A two-dimensional (2D) nanosheet of BSe (180°-twisted bilayer, Se-on-B stacking) was studied in r²SCAN+rVV10, where its calculated smallest direct gap equals 3.257 eV.
Within LDA, a two-dimensional (2D) nanosheet of AsCo$_2$Te$_2$ (bilayer, parallel stacking, Te over Te) is found to have an E$_{vac}$ − E$_F$ of 4.82 eV.
B2AsP (P-4m2) (4 + 4 superlattice) was studied in LDA, where its optical absorption threshold at 10 per micron equals 3.408 eV, its R(589 nm) equals 29.43 %, its 589 nm refractive index equals 3.371, its extinction coefficient at 589 nm equals 0.004, its 193 nm refractive index equals 2.506 and its extinction coefficient at 193 nm equals 3.517.
Within vdW-DF2, NiSnN2 (I-42d) (remark: doubtful: it includes the strain energy of another functional's geometry) is found to have a formation enthalpy of 0.39 eV/atom.
H$_2$In$_2$SSe (P$\bar{1}$) (2/2 SL) was studied in HSE06+D3, where its calculated band gap equals 2.31 eV.
Within r2SCAN, CsBiTe2 (R3m) is found to have a CBM effective mass of 0.17 mₑ.
Within PBEsol+SOC, Fe$_2$In (P$\bar{3}$m1) is found to have a net spin moment of 1.55 μB/atom.
Co$_2$FeGa$_2$Ir$_2$Zn (P4mm) (1/1 SL) was studied in SevenNet-l3i5 (machine-learned potential), where its mean atomic volume equals 12.9 A^3/atom.
Within r2SCAN, Pd2Pt2NiCu3 (P4mm) (1 + 1 superlattice) is found to have a net spin moment of 0.23 μB/atom.
GaIrV$_6$ (F4$_1$32) (2/2 SL) was studied in OFR2, where its electronic DOS in a window of about ±0.4 eV centered on the Fermi energy equals 1.007 states/eV per atom.
Within HSE06, Co$_2$MnSn (P4/mmm) is found to have a calculated band gap of 0.00 eV.
Within PET-OMat-S (machine-learned potential), Co$_4$MgZr (F$\bar{4}$3m) is found to have a Hill-averaged shear modulus G$_H$ of 51.67 GPa, an isotropic Young's modulus in the Voigt–Reuss–Hill (VRH) scheme of 137.4 GPa, a second-order elastic constant C$_{11}$ of 189.8 GPa, a second-order elastic constant C$_{12}$ of 106.9 GPa, a second-order elastic constant C$_{44}$ of 59.90 GPa and a Hill-averaged Poisson ratio of 0.330.
BaSi$_2$ (P6/mmm) was studied in PET-OMAD-S (machine-learned potential), where its mean atomic volume equals 24.4 A^3/atom. When it is measured, the volume is 26.87 Å³/atom (diffraction).
CoFe$_4$MnNi$_2$Pt$_4$ (P4mm) (1/1 SL) was studied in PBEsol, where its calculated band gap equals 0.00 eV.
Within r2SCAN, cubic perovskite BaO$_3$Zr is found to have a length of lattice vector a of 4.206 Å, a crystal density of 6.171 g/cm^3, a mean nearest-neighbour distance of 2.277 Å and a mean interatomic distance between zirconium and its 6 nearest neighbouring atoms of 2.103 Å. When it is measured, a = 4.193 Å (polycrystal, X-ray diffraction) and the density is 6.26 g/cm³ (pycnometry).
C$_2$GaGeMn$_2$Zr$_2$ (P$\bar{6}$m2) (1/1 SL) was studied in r2SCAN, where its net spin moment equals 0.76 μB/atom.